According to PBE, C14 Mn₂Nb (-0.5% uniaxial strain along [11-20]) has a net magnetic moment μ of 0.23 μB/atom.
At the PBEsol level, orthorhombic O₆PbRu₂Sr (Imm2, #44) shows a net magnetic moment μ of 0.34 μB/atom.
According to PBE, tetragonal FeNNi (P4/mmm, #123) (+1% biaxial strain in the (001) plane) has a net magnetic moment μ of 0.81 μB/atom.
At the HSEsol level, a sheet of CuCl2 shows a net magnetic moment μ of 0.33 μB/atom.
At the PBEsol level, tetragonal BiFeTe₂Zr₂ (P-4m2, #115) (+3% biaxial strain in the (001) plane) shows a net magnetic moment μ of 0.35 μB/atom.
According to LDA, cubic AuMn (Pm-3m, #221) (remark: not the ground state) has a net magnetic moment μ of 1.95 μB/atom.
According to LDA, cubic Fe₇Ru (Im-3m, #229) has a net magnetic moment μ of 1.84 μB/atom.
According to PBEsol, NiHfO3 (R-3) has a net magnetic moment μ of 0.40 μB/atom.
According to PBEsol, Fe2CoPt (Cmcm) has a net magnetic moment μ of 1.84 μB/atom.
According to PBE, YNi6Sn4Ge2 (P6/mmm) has a net magnetic moment μ of 0.00 μB/atom.
At the WC level, cubic CInMn₃ (Pm-3m, #221) shows a net magnetic moment μ of 0.84 μB/atom.
According to revTPSS, rhombohedral Fe₃Li₂NbO₈ (R-3m, #166) (remark: not the ground state) has a net magnetic moment μ of 1.05 μB/atom.
At the r2SCAN+rVV10 level, a 2D sheet of vanadium(III) oxide chloride (+2% biaxial strain in its plane) shows a net magnetic moment μ of 0.67 μB/atom.
According to PBE+U, cubic NiO₆Sr₂Ta (Fm-3m, #225) has a net magnetic moment μ of 0.10 μB/atom.
At the WC level, MnFePdNi9 (Amm2) shows a net magnetic moment μ of 0.98 μB/atom.
According to PBE, orthorhombic Ru₃Si₃VZr₂ (Amm2, #38) (-1% biaxial strain in the (001) plane) has a net magnetic moment μ of 0.13 μB/atom.
At the r2SCAN level, post-perovskite calcium iridate (at 12 GPa) (remark: doubtful) shows a net magnetic moment μ of 0.20 μB/atom. Experiment gives CaIrO3 (Cmcm) at ambient pressure a saturation moment per atom of 0.008 μB (polycrystal, 5 K, SQUID magnetometry).
At the PBE level, monoclinic MoNb₂O₈W (C2/m, #12) (+0.8% biaxial strain in the (100) plane) shows a net magnetic moment μ of 0.08 μB/atom.
At the WC level, orthorhombic BCoPt (Fmmm, #69) shows a net magnetic moment μ of 0.35 μB/atom.
At the PBE level, rhombohedral Al₂MnO₆Ti (R3, #146) shows a net magnetic moment μ of 0.50 μB/atom.
At the PBE level, rhombohedral Bi₃Fe₃S₈ (R-3m, #166) shows a net magnetic moment μ of 0.92 μB/atom.
At the r2SCAN level, gamma-iron shows a net magnetic moment μ of 2.81 μB/atom. As measured, Fe (fcc, Fm-3m) has a saturation moment per atom of 2.5 μB (film, metastable fcc, epitaxial, high-spin, lattice constant 3.65 A).
At the PBEsol level, GdYBi2 (R-3m) (on the lattice of GdYSb2) shows a net magnetic moment μ of 1.74 μB/atom.
According to PBE, cubic AlMn₃Pt₄ (Im-3m, #229) (on the lattice of Ni4Mn3Al) has a net magnetic moment μ of 1.37 μB/atom.
At the PBE level, rhombohedral Co₈Fe₄GaSi₃ (R-3m, #166) shows a net magnetic moment μ of 1.36 μB/atom.
According to LDA, cubic ferrous oxide (Fm-3m, #225) (+3% uniaxial strain along [111]) has a net magnetic moment μ of 1.96 μB/atom.
At the PBE level, hexagonal close-packed nickel shows a net magnetic moment μ of 0.61 μB/atom. Experimentally, Ni (Fm-3m) has a saturation moment per atom of 0.616 μB (extrapolated to 0 K).
According to PBE, Sr3VMoO7 (I4mm) has a net magnetic moment μ of 0.05 μB/atom.
At the PBE+U level, orthorhombic Cr₂Ga₂In₂O₉ (Pbam, #55) shows a net magnetic moment μ of 0.40 μB/atom.
At the PBEsol level, CsMnSb (P4/nmm) shows a net magnetic moment μ of 0.00 μB/atom.
According to HSEsol, rhombohedral neodymium aluminate (R-3c, #167) has a net magnetic moment μ of 0.60 μB/atom.
According to PBE, MgNiGe (Pnma) has a net magnetic moment μ of 0.00 μB/atom.